Simulation summary

InAlPAs (space group Pmm2), -0.5% uniaxial strain along [001] | PBEsol (remark: doubtful) | low-frequency dielectric constant: 13.1
vacancy-ordered double perovskite rubidium hexachlorostannate, [110] axis strained by +3%, remaining dimensions unchanged | r2SCAN | low-frequency dielectric constant: 7.1
zinc-blende GaP (space group F-43m), +1.2% biaxial strain in the (001) plane | PBE | low-frequency dielectric constant: 13.2 [expt.: unstrained GaP (zincblende, F-43m): static permittivity = 11.1 (300 K)]
lithium hydroxide (space group P4/nmm, No. 129), uniaxial strain ε = +1.5% along [100] | PBE+D3(BJ) | low-frequency dielectric constant: 7.0
wurtzite aluminum nitride, shear strain of +1.12% between the [1-100] and [0001] directions | PBEsol | low-frequency dielectric constant: 8.6 [expt.: unstrained AlN (hexagonal, P63mc): static permittivity = 8.9 (at 1 MHz)]
rutile germanium dioxide, uniaxial strain ε = +0.8% along [100] | PBEsol | low-frequency dielectric constant: 14.1 [expt.: unstrained GeO2 (P42/mnm): static permittivity = 14.5 (single crystal, in the basal plane, infrared reflectance)]
cubic cadmium sulfide (space group F-43m, No. 216) | PBEsol (remark: doubtful) | low-frequency dielectric constant: 10.1 [expt.: CdS (P63mc): static permittivity = 9.02 (single crystal, 300 K, component for shear acoustic mode)]
LuAlO3 (space group R3c), +1.6% biaxial strain in the (0001) plane, other dimensions held | PBEsol | low-frequency dielectric constant: 20.3 [expt.: LuAlO3 (orthorhombic, Pnma): static permittivity = 12 (film, accumulation capacitance)]
GeTiO4 (space group Cmmm, No. 65), constrained to the GeSiO4 lattice | PBEsol | low-frequency dielectric constant: 27.5
InGaAlAs3 (space group P3m1), on the lattice of InGaAlP3 | PBEsol (remark: doubtful) | low-frequency dielectric constant: 13.7
GaSc3O6 (space group R-3) | r2SCAN | low-frequency dielectric constant: 16.4
In2GeSiO7 (space group Cm, No. 8) | PBEsol | low-frequency dielectric constant: 11.0
Ga2AlPAs2 (space group P3m1, No. 156), (11-20) biaxial strain, ε = +0.75% | r2SCAN | low-frequency dielectric constant: 11.9
calcite-type sodium nitrate, at 1.5 GPa | PBE | low-frequency dielectric constant: 5.3 [expt.: NaNO3 (R-3c) at ambient pressure: static permittivity = 5.2 (293 K)]
magnesium cadmium zinc oxide (Mg2CdZnO4) (space group Pm, No. 6) | PBEsol (remark: doubtful) | low-frequency dielectric constant: 8.1
silver bromide (space group F-43m, No. 216) | PBE (remark: doubtful) | low-frequency dielectric constant: 7.6 [expt.: AgBr (rock-salt, Fm-3m): static permittivity = 13.1 (at 1 MHz)]